Computed values

* Fe3NiAsP (Pmn21): DFT (PBEsol) computed band gap 0.00 eV
* gamma-GaSe (R3m): HSE06@PBE computed band gap 1.40 eV [lab value: band gap = 2.0 eV]
* calcite calcium carbonate: B3LYP computed band gap 7.35 eV
* LaBi3 (Pm-3m): DFT (PBEsol) computed band gap 0.00 eV
* HfZrNbTe6 (Cm), sheet, 2 layers: PBE+D3(BJ) computed band gap 0.00 eV
* ordered W$_{0.25}$Mo$_{0.75}$N (P-6m2), (11-20) slab, 5.7-Å-thick slab: DFT (PBE) computed band gap 0.00 eV
* GeHfN$_2$O (Cm): HSE06 hybrid DFT computed band gap 4.02 eV
* AlAu$_2$, slab cut parallel to the (001) plane, ~9 Å thick, outermost Au replaced by Hg: revPBE computed band gap 0.00 eV